## Sc4Ag2MgAl in R-3m, +0.75% uniaxial strain along [11-20]
PBEsol results
volume: 20.1 Å^3/atom

## KInS in Cmcm
PET-MAD-S 1.6 (machine-learned potential) results
volume: 28.7 Å^3/atom

## In4GaB2P7 in Imm2
MACE-MPA-0 (machine-learned potential) results
volume: 21.0 Å^3/atom

## TlAu2Sb in P4/mmm
r2SCAN-L results
volume: 24.7 Å^3/atom

## ZnSiO3 in R3c
SevenNet-0 (machine-learned potential) results
volume: 8.7 Å^3/atom
observed: ZnSiO3 (C2/c): volume = 11.05 Å³/atom (diffraction)

## RuPd4NiSi3 in Amm2
HSE06 results
volume: 13.4 Å^3/atom

## Ta2W3Ru4 in P-3m1
PBEsol results
volume: 15.3 Å^3/atom

## PbZnSeTe in P3m1
r²SCAN results
volume: 32.7 Å^3/atom

## Zn2Cd4Se3Te3 in Cm
PET-OMat-S (machine-learned potential) results
volume: 30.8 Å^3/atom

## PbGeP2 in I-42d
r²SCAN results
volume: 23.9 Å^3/atom

## MgGa2Se3Te in P1, P1 order with 50% unlike pairs
r²SCAN results
volume: 27.3 Å^3/atom

## Nb6C in P-31m
MACE-MPA-0 (machine-learned potential) results
volume: 17.0 Å^3/atom

## Ba2Ni3O5 in Cmmm
PBEsol results
volume: 14.1 Å^3/atom

## Cr2InTaO6 in R3
HSE06 results
remark: doubtful: this method may have relaxed the cell to another structure than the given one
volume: 11.7 Å^3/atom

## HfN in P-62m, -3% biaxial strain in the (0001) plane
SevenNet-l3i5 (machine-learned potential) results
volume: 12.3 Å^3/atom
observed: unstrained HfN (Fm-3m): volume = 11.53 Å³/atom (diffraction)

## ZnV2Se4 in C2/m, +0.5% biaxial strain in the (001) plane
r²SCAN results
volume: 18.7 Å^3/atom

## Sr6TaO8 in Fm-3m, -2% (001) biaxial strain
PBEsol results
volume: 16.7 Å^3/atom

## LaRhAuGa2 in P4/nmm
HSE06 results
volume: 20.0 Å^3/atom

## SnAu2Br8 in P-1
rev-vdW-DF2 results
volume: 29.8 Å^3/atom

## GaAl4BSb6 in P3m1
HSEsol results
volume: 26.8 Å^3/atom

## NaLi2AgI4 in I-4
r²SCAN results
volume: 36.1 Å^3/atom

## C5H10N10O2 in P-1, at 2 GPa
r2SCAN+D3(BJ)-ATM results
volume: 9.0 Å^3/atom
observed: C5H10N10O2 (P-1) at ambient pressure: volume = 10.41 Å³/atom (100 K, diffraction)

## C3Si5 in Pmm2
PET-OMAD-S (machine-learned potential) results
volume: 12.8 Å^3/atom

## Nb2C in P-3m1
AM05 results
volume: 13.9 Å^3/atom

## Cu3Ag3In2 in R-3m, -3% (10-10) biaxial strain
PBEsol results
volume: 15.5 Å^3/atom

## Mg3Cd3Se4Te2 in P3m1
HSE06 results
volume: 29.8 Å^3/atom

## HfZr6In in Amm2, [001] axis strained uniaxially by -0.8%
PBEsol results
volume: 21.9 Å^3/atom

## Pb2Lu2ZnW2O12 in R-3
PBEsol results
volume: 12.4 Å^3/atom

## Al2WO6 in P-31m
LDA results
volume: 9.1 Å^3/atom

## Cu2ZnGeSe4 in Pmn21
LDA results
volume: 21.1 Å^3/atom
observed: Cu2ZnGeSe4 (I-42m): volume = 21.73 Å³/atom (diffraction)

## Pd2B in Pnnm
PBEsol results
volume: 12.5 Å^3/atom
observed: volume = 12.47 Å³/atom (diffraction)

## MgRuIn in Amm2, -1.2% (001) biaxial strain
HSE06 results
volume: 16.6 Å^3/atom